Calculated properties

At the r2SCAN level, Sr2RhHfO6 in C2/m shows a magnetic moment of 0.10 μB/atom.
According to r2SCAN, the (1 0 0) tetragonal VMo4Si3 surface in I4/mcm, tetragonal has a work function of 4.00 eV.
According to r2SCAN, tetragonal SrCdBi2 in I4/mmm, tetragonal has a volume of 31.8 Å³/atom.
According to r2SCAN, rhombohedral ZnGaAsS in R3m, rhombohedral has a formation energy of -0.68 eV/atom.
According to r2SCAN, hexagonal Ti10Si3As3 in P-62m, hexagonal has a phonon-limited resistivity at 300 K along the best direction in r2SCAN of 34.08 μΩ cm.
At the r2SCAN level, orthorhombic Mg2InPN4 in Pmn2_1, orthorhombic shows a formation energy of -0.87 eV/atom.
According to r2SCAN, triclinic Ca3Si3O8(OH)2 in P-1, triclinic has a density of 2.90 g/cm³, an energy above competing phases of 0 meV/atom and a cohesive energy of 5.87 eV/atom. When Ca3Si3O8(OH)2 (P-1) is measured, the density is 2.89 g/cm³ (rosenhahnite, directly measured).
According to HSE06, trigonal MnAs2O6 in P-31m, trigonal (remark: without scattering by spins) has a lattice thermal conductivity along a at 300 K by the Boltzmann equation in HSE06 of 17.91 W/(m K), a lattice thermal conductivity along b at 300 K by the Boltzmann equation in HSE06 of 17.91 W/(m K), a lattice thermal conductivity along c at 300 K by the Boltzmann equation in HSE06 of 6.13 W/(m K), a mean lattice thermal conductivity with one isotope of each element at 300 K by the Boltzmann equation in HSE06 of 14.01 W/(m K) and a lattice thermal conductivity in its best direction at 300 K by the Boltzmann equation in HSE06 of 17.91 W/(m K).
At the BSE on r²SCAN level, hexagonal SbCl5 in P6_3/mmc, hexagonal shows a linear dichroism of the Cl K edge of 0.34 Mb and a depth of the Cl K edge's first peak under the conduction band by the Bethe-Salpeter equation of 2.4 eV.
At the r²SCAN+rVV10 level, the (1 1 0) orthorhombic InAl2N3 surface in Cmc2_1, orthorhombic shows a surface energy of 2.26 J/m2.
According to HSE06, monoclinic K2CeCu2S4 in C2/m, monoclinic has a calculated band gap of 1.43 eV.
According to a thermal average over PBEsol's bands (fitted to HSE06's, with spin-orbit coupling), tetragonal Zn2TeSe in P-4m2, tetragonal has an electrons' conductivity mass on HSE06's bands of 0.150 mₑ.
According to r²SCANh, monoclinic ZrSnO4 in P2/c, monoclinic has a formation energy of -2.78 eV/atom.
According to r²SCAN+rVV10, the (0001) hexagonal YPtAs surface in P6_3/mmc, hexagonal has a surface energy of 1.66 J/m2.
At the r2SCAN level, tetragonal Fe5Al4 in I4/mmm, tetragonal shows a formation energy of -0.17 eV/atom.
At the phonons alone in r²SCAN, at 300 K level, trigonal Sc2TiN3 in P-3m1, trigonal (spin-orbit: if heavy) shows a phonon-limited resistivity at 300 K in r2SCAN, with any correction for spin-orbit coupling of 22.57 μΩ cm and a mean free path of electrons at 300 K in r2SCAN, with any correction for spin-orbit coupling of 7.3 nm.
At the r2SCAN level, the (2 0 1) monoclinic Hf2Zr2C3 surface in C2/m, monoclinic shows a work function of 3.07 eV.
At the Meep, on r²SCAN level, tetragonal TaNb4C5 in I4/m, tetragonal shows a wire-grid extinction ratio at 365 nm of 26.4 dB and a wire-grid transmittance at 365 nm of 66 %.
At the r2SCAN level, YScAl in P63/mmc (remark: the magnetic order is undecided) shows a largest atomic moment of 0.19 μB, a magnetisation of 0.10 T, a size of the spin polarisation at Fermi level of 41 % and a lead of parallel spins over the best other order of 2 meV per magnetic atom.
At the r2SCAN level, orthorhombic PtSi shows a volume of 15.1 Å³/atom. As measured, it has a volume of 14.95 Å³/atom (diffraction).
According to an index that was given by hand, monoclinic Hf2CuSi2 in C2/m, monoclinic (gap: HSE06, wavelength: 365, period: 100, width: 30, height: 150) (remark: with an index that was given by hand) has a wire-grid extinction ratio at 365 nm of 31.0 dB, a wire-grid transmittance at 365 nm of 67 %, a film's refractive index n at 365 nm of 2.35 and a film's extinction coefficient k at 365 nm of 3.08.
According to r²SCAN+U, monoclinic Li2Ni2GaAlO6 in C2, monoclinic has a bulk modulus of 172 GPa.
At the B3LYP level, paraelectric LiTaO3 shows a formation energy of -2.99 eV/atom. Experimentally, LiTaO3 (rhombohedral, R3c) has a formation enthalpy of -1416 kJ/mol (powder, 298 K, oxide melt solution calorimetry with thermochemical cycle).
According to Meep, on PBEsol, orthorhombic ScRu3Al2 in Cmmm, orthorhombic (gap: HSE06, wavelength: 193, period: 100, width: 30, height: 150) has a wire-grid extinction ratio at 193 nm of 20.5 dB and a wire-grid transmittance at 193 nm of 30 %.